DFT results

crystal; symmetry; case; method; remark; result; experiment
Ta4Pd (010) surface; No. 69; film 9.0 angstroms in thickness; r2SCAN+rVV10; doubtful: it includes the strain energy of another functional's geometry; surface energy γ 2.67 J/m2; -
SrHfV2O8; No. 164; neutral native vanadium interstitial, 36-site supercell; LDA; -; "total spin magnetic moment of the cell 5 μB; largest single-site spin moment (m_max) 1.992 μB"; -
Ba2WO5; No. 62; Ca-for-W substitution, site fraction 1/4; HSE06; -; "calculated largest gap near EF 2.034 eV; calculated HOMO-LUMO gap 1.476 eV; total spin magnetic moment of the cell 2 μB; largest single-site spin moment (m_max) 0.831 μB"; undoped Ba2WO5 (Pnma): band gap 3.9 eV (powder, UV-vis diffuse reflectance)
KTaN2; I-42d; O substituting for N, 1 in 16; r²SCAN; -; substitutional energy -1.15 eV; -
MgCdZn4S6; P3m1; neutral S vacancy (site 3 of 6), 36-atom cell; r2SCAN+D3(BJ)-ATM; -; "calculated largest gap near EF 2.005 eV; calculated HOMO-LUMO gap 2.005 eV"; -
Yb2Ni4As3P; No. 38; -; GGA-PBEsol; doubtful: it relaxed to a cell whose proportions differ from the given one's by over 8%; "electronic DOS in a window of about ±0.4 eV centered on the Fermi energy 2.118 states/eV per atom; GH 53.12 GPa; E_Hill 138.9 GPa; Γ-point frequency of the computational cell's topmost phonon branch 353.7 cm^-1; ΔE_mix vs. I4/mmm YbNi2P2 and I4/mmm YbNi2As2 2.839 meV atom⁻¹; Hill-averaged Poisson ratio 0.307"; -
Ti4Mo; P21/m; (010) surface, 4.4 Å film; GGA-PBEsol; -; electronic DOS in a window of about ±0.2 eV centered on the Fermi energy 1.399 states/eV per atom; -
Sc3Co2Zn (101) surface; No. 123; film 5.9 angstroms in thickness; r²SCAN; -; electron work function 3.43 eV; -
La3Ta2N6; -; (101) film, about 12 Å thick, with Sb for the outermost Ta; r²SCAN; -; electronic DOS in a window of about ±0.2 eV centered on the Fermi energy 0.305 states/eV per atom; -
HfPtS2Se2; No. 164; Br-for-Se substitution, site fraction 1/8; r2SCAN+rVV10; -; "lattice parameter along the a axis 3.661 Å; length of lattice vector c 11.55 Å; mean dopant-site bond length (CN = 3) 2.650 Å; per-atom volume change ΔV/V0 -0.191 %"; -
Zn3AsCl3; No. 6; neutral Zn-site vacancy (site 2 of 3), 28-site supercell; GW (G0W0 from HSE06); -; "calculated largest gap near EF 2.973 eV; calculated HOMO-LUMO gap 2.973 eV"; -
K3BiO4 (100) surface; No. 2; film 12.1 angstroms in thickness; LDA; -; electron affinity (EA) 3.26 eV; -